Computed values

compound & space group & case & method & remark & result & experiment \\
\hline
Zr2InC MAX phase & P63/mmc & - & vdW-DF2 & - & a-axis lattice constant 3.438 angstrom; c-axis lattice parameter 15.336 angstrom & a = 3.34, c = 14.91 Å (MAX phase) \\
Cs$_{4}$Ge(P$_{2}$Se$_{6}$)$_{2}$ & Pca2$_{1}$ & - & r²SCAN+rVV10 & - & theoretical bandgap energy 1.56 eV & Cs4Ge(P2Se6)2 (orthorhombic): band gap 2.0 eV \\
H$_{3}$PO$_{4}$ (orthophosphoric acid) & P2$_{1}$/c & - & r2SCAN & - & volume per atom 10.0 Å³/atom & volume 9.51 Å³/atom (295 K, diffraction) \\
Na$_{2}$ZnGe$_{2}$S$_{6}$ & Cc & - & r2SCAN & - & theoretical bandgap energy 2.76 eV & band gap 3.25 eV \\
LiYbW$_{2}$O$_{8}$ & P2/c & - & r2SCAN & - & magnetization M 0.08 μB per atom & - \\
CrF$_{2}$ (chromous fluoride) & P2$_{1}$/c & - & vdW-DF-cx & - & a-axis lattice constant 3.603 angstrom; cell parameter along the b axis 4.652 angstrom; c-axis lattice parameter 5.493 angstrom; β 120.62 ° & a = 3.505 Å (diffraction cell quoted from ICSD 31827, on the paper's own axes) \\
orthorhombic gadolinium orthoaluminate & - & - & LDA & - & spin moment per Gd atom 6.77 μ_B & ordered moment 6.1 μB (for Gd, below 0.83 of the Néel temperature, neutron diffraction) \\
L12 FeNi$_{3}$ & Pm$\bar{3}$m & - & BLYP & - & magnetization M 1.20 μB per atom & saturation moment per atom 1.2 μB (Cu3Au type, 0 K, ordered state) \\
Ti$_{2}$AlC MAX phase & - & - & optB86b-vdW & - & shear modulus of a randomly oriented polycrystal 117 GPa; Young's modulus (isotropic average) 275 GPa; Poisson's ratio of a randomly oriented polycrystal 0.178; C$_{11}$ 310 GPa; C$_{12}$ 63.9 GPa; C$_{13}$ 63.8 GPa & shear modulus 118 GPa, Young's modulus 277 GPa (MAX phase), Poisson's ratio 0.19 \\
pyrite ferrous disulfide & Pa$\bar{3}$ & - & PBE & - & a-axis lattice constant 5.404 angstrom & a = 5.42 Å (C2 (pyrite type), diffraction) \\
Cs3Bi2Br9 & P-3m1 & - & PBE & - & heat of formation -1.27 eV/atom & - \\
spinel cadmium selenochromite & Fd$\bar{3}$m & - & HSE06+D3 & D3 may have made this false & volume per atom 21.5 Å³/atom & volume 22.07 Å³/atom (diffraction) \\
rutile-type cobaltous fluoride & - & - & r²SCAN+D4 & in its own antiferromagnetic order & magnetization M 0.00 μB per atom & - \\
HoPO4 & I41/amd & - & vdW-DF3-opt2 & without LO-TO splitting & highest Γ-point phonon frequency 1032 cm^-1 & highest zone-centre phonon 1055 cm⁻¹ (295 K, micro-Raman) \\
CsCl-type rhodium aluminide & - & - & LAK & - & heat of formation -1.13 eV/atom & formation enthalpy -212.7 kJ/mol (powder, direct synthesis calorimetry) \\
Sr(NO$_{3}$)$_{2}$ (strontium dinitrate) & Pa$\bar{3}$ & - & r²SCAN+rVV10 & - & a-axis lattice constant 7.698 angstrom & a = 7.81 Å (pyrite-like) \\
diopside (calcium magnesium disilicate) & - & - & LDA & - & B$_{0}$ 121 GPa & bulk modulus 114 GPa (diopside, 300 K) \\
monoclinic TaNi$_{3}$ & - & - & r²SCAN+rVV10 & - & heat of formation -0.34 eV/atom & - \\
alpha-elemental gadolinium & - & - & BEEF-vdW & - & C$_{33}$ 64.8 GPa; C$_{44}$ 19.0 GPa; C$_{66}$ 21.4 GPa & C33 71.9 GPa (α, hcp, single crystal, 298 K, adiabatic), C44 20.7 GPa (hcp, single crystal, 298 K) \\
RbOs2O6 & Fd-3m & - & vdW-DF3-opt2 & - & volume per atom 14.5 Å³/atom & volume 14.34 Å³/atom (2 K, diffraction) \\
InSb$_{2}$S$_{4}$Cl & C2/m & structure relaxed with r2SCAN+rVV10 & G₀W₀@r²SCAN & - & theoretical bandgap energy 2.38 eV & band gap 1.8 eV (UV-vis diffuse reflectance) \\
MnSiO3 & P21/c & - & HSE06+D3 & D3 may have made this false & spin moment per Mn atom 4.20 μ_B & - \\
RbTiO(AsO4) & Pna21 & - & PBE & - & volume per atom 15.5 Å³/atom & volume 14.89 Å³/atom (295 K, diffraction) \\
YSi$_{2}$ (yttrium disilicide) & P6/mmm & - & r²SCAN+D4 & - & heat of formation -0.57 eV/atom & - \\